Computed values

## Sn₃CaSr₂O₉ (Pm)
DFT-r2SCAN results
calculated band gap Eg: 2.80 eV

## SrTa2O6 (P4/mmm), +2% biaxial strain in the (001) plane, other dimensions held
DFT-r2SCAN results
calculated band gap Eg: 2.52 eV
expt.: unstrained SrTa2O6 (orthorhombic, Pnma): band gap 4.4 eV

## Au₄NbCd₃ (P4/mmm), at the lattice parameters of Mg₃NbAu₄
DFT-HSE06 results
calculated band gap Eg: 0.00 eV

## ZrCaO₃ (R3̄c), at the lattice parameters of SrZrO₃
HSE12s results
calculated band gap Eg: 5.60 eV

## HfRh5 (Cmmm), +1% biaxial strain in the (001) plane, other dimensions held
HSE12s results
calculated band gap Eg: 0.00 eV

## Mg₂BaSi₂O₇ (C2/c)
DSH results
calculated band gap Eg: 8.71 eV

## InGaZnO4 (R3m), -1.5% biaxial strain in the (11-20) plane
DFT-r2SCAN results
calculated band gap Eg: 1.76 eV
expt.: unstrained InGaZnO4 (R-3m): band gap 3.5 eV (single crystal)

## Cu₃PO₄ (P4̄3m)
DFT-r2SCAN results
calculated band gap Eg: 0.00 eV

## NiCu₅Cr₂ (I4/mmm), at the lattice parameters of Cr₂Co₅Ni
DFT-r2SCAN results
calculated band gap Eg: 0.00 eV

## Au₂Rh₂Ca₄CN (I4/mmm), at the lattice parameters of Sr₄Rh₂Au₂CN
OFR2 results
calculated band gap Eg: 0.00 eV

## C₄N₅Se₃ (P1̄), -1% (001) biaxial strain
r2SCAN+rVV10 results
calculated band gap Eg: 0.00 eV

## Tl₅Ti₄Sc (P4/mmm)
optB88-vdW results
calculated band gap Eg: 0.00 eV

## Cs3Rb3Bi2 (P3m1), -0.8% biaxial strain in the (0001) plane
DFT-r2SCAN results
calculated band gap Eg: 0.19 eV

## WMnZr₁₀ (P1̄)
HSE12s results
calculated band gap Eg: 0.00 eV

## Zr₃O (R3̄c), uniaxial [112̄0] strain of +2.25%, laterally clamped
DFT-HSE06 results
calculated band gap Eg: 0.00 eV

## Xe (R3̄m), at 4 GPa
LDA+SOC results
calculated band gap Eg: 5.53 eV
expt.: Xe (Fm-3m) at ambient pressure: optical gap 8.37 eV (n=1 exciton in vacuum-ultraviolet absorption)

## Bi₂S₂Se (Immm)
r2SCAN0 results
calculated band gap Eg: 1.96 eV

## Hf₂TeSe₆ (P3̄1m)
GW (G₀W₀@HSE06) results
calculated band gap Eg: 2.11 eV

## Rh₄Cr₃ (I4/mmm), -3% (001) biaxial strain
DFT-PBEsol results
calculated band gap Eg: 0.00 eV

## beta-CuCNS (P6₃mc), applied [0001]–[112̄0] shear of +3.38%
DFT-HSE06 results
calculated band gap Eg: 3.50 eV
expt.: unstrained CuCNS (P63mc): band gap 3.6 eV

## Si₃C₂Sn (P3m1), at 12 GPa
DFT-HSE06 results
calculated band gap Eg: 0.00 eV

## CaIrIn (Pnma)
DFT-HSE06 results
calculated band gap Eg: 0.00 eV

## Al₅Mo (R3̄c)
r2SCAN+rVV10 results
calculated band gap Eg: 0.00 eV

## BaCF (C2/m), applied [100]–[010] shear of +1.5%
DFT-r2SCAN results
calculated band gap Eg: 3.56 eV